Calculated properties

r2SCAN gives Cd2ZnWO6 (P21/c, No. 14) an a of 5.363 Å, a cell parameter along the b axis of 5.501 Å and a length of lattice vector c of 9.436 Å. PBEsol predicts that Ti2CrCo (P4/mmm, No. 123) has a mean atomic volume of 12.9 A^3/atom. HISS predicts that a neutral missing Sc atom (site 2 of 3) in Sc5GaN6 (Pmmm, No. 47) (48-site supercell) (remark: doubtful: the moment doesn't fit the electron count, so bands are partly filled on this k-mesh) has a computed widest band gap in the vicinity of the Fermi level of 1.410 eV, a computed E_gap (HOMO-LUMO) of 0.000 eV, a total spin magnetic moment of the cell of 1.75 μB and a largest local magnetic moment (spin contribution) of 0.368 μB. PBEsol gives ordered Ga3.5Al0.5N3As (P3m1, No. 156) an electronic density of states near the Fermi level (within about 0.4 eV) of 0.144 states/eV per atom. HISS predicts that the (10-10) surface of Ta4Nb5 (P-3m1) (4.0 Å film) has a computed band-gap energy of 0.00 eV. r2SCAN+D3(BJ) gives a freestanding sheet of 3R-Lu2CCl2 (2 monolayers) an ionization potential of 5.82 eV. HSE06 predicts that InSn5(0 1 0) surface (Cmmm, No. 65) (7.2-Å-thick slab) has a work function φ of 4.11 eV. PBEsol gives Rb2NaRuF6 (Fm-3m, No. 225) an E_f of -2.37 eV/atom. MACE-MPA-0 (machine-learned potential) predicts that Zr3TiVN5(0 1 0) surface (Imm2, No. 44) (8.9-Å-thick slab) (remark: not the ground state) has a surface energy per unit area of 1.31 J/m². r2SCAN gives Cu3Au5 (Amm2, No. 38) a computed band-gap energy of 0.00 eV. r2SCAN+rVV10 predicts that MoPt2Se2S3Te (P1) has a theoretical density of 7.325 g cm⁻³, a mean distance to the closest neighbouring atom of 2.400 Å, an a of 6.074 Å, a cell parameter along the b axis of 6.231 Å, a length of lattice vector c of 6.294 Å and an average bond length from Se to its 3 closest atoms of 2.537 Å. LDA gives a neutral missing Mo atom (site 2 of 7) in ordered W0.1875Mo0.8125 (Amm2, No. 38) (32-site supercell) (remark: doubtful) an electronic density of states near the Fermi level (within about 0.4 eV) of 0.608 states/eV per atom. HSE06 gives ordered SrSe0.25Te0.75 (Cmmm, No. 65) a computed band-gap energy of 2.50 eV. PBEsol gives Sr2Ag2ZrS5(0 1 0) surface (C2/m, No. 12) (7.7-Å-thick slab) an ionization potential of 5.40 eV. r2SCAN predicts that Hg replacing Al (5-fold site) in CaPt4Al6 (P-6m2, No. 187) (site fraction 1/18) has a substitution energy of 1.89 eV. PBEsol predicts that ordered Mg0.5Zn0.25Cd0.25S (Cm, No. 8) has a mean atomic volume of 22.2 A^3/atom. r2SCAN gives Ta3Al(0 1 0) surface (Cmcm, No. 63) (9.5-Å-thick slab) a mean distance to the closest neighbouring atom of 2.760 Å, a geometric slab thickness excluding atomic radii of 7.233 Å and a minimum distance between any two atoms of 2.704 Å. LDA gives trirutile-type MgBi2O6(0 0 1) surface (19.6-Å-thick slab) an ionization potential of 6.78 eV. r2SCAN gives Ti replacing Mg in wurtzite-derived Mg2PN3 (site fraction 1/12) a total spin magnetic moment of the cell of 2 μB and a largest local magnetic moment (spin contribution) of 1.320 μB. PET-OMat-S (machine-learned potential) gives Hf replacing Zr in Zr2S (P63/mmc, No. 194) (site fraction 1/16) a substitution energy of 0.08 eV. r2SCAN+SOC gives YGe2 (Fddd, No. 70) a computed band-gap energy of 0.00 eV. When YGe2 (phase not stated) is measured, the band gap is 0 eV (a metal, no gap). HSE06 gives Ag6Mo2O7F3Cl (P3m1, No. 156) a computed widest band gap in the vicinity of the Fermi level of 3.139 eV and a computed E_gap (HOMO-LUMO) of 3.139 eV. r2SCAN0 gives C54 RuAl2 a computed widest band gap in the vicinity of the Fermi level of 1.306 eV and a computed E_gap (HOMO-LUMO) of 1.306 eV. Measurements on RuAl2 (Fddd) find a band gap of 0.3 eV (polycrystal, 95% dense, Arrhenius fit of resistivity above 500 K). r2SCAN predicts that a neutral missing Co atom (site 2 of 2) in SrCo4O8 (R-3m, No. 166) (26-atom cell, chemical potentials of the pure elements) has an energy of formation of 5.59 eV.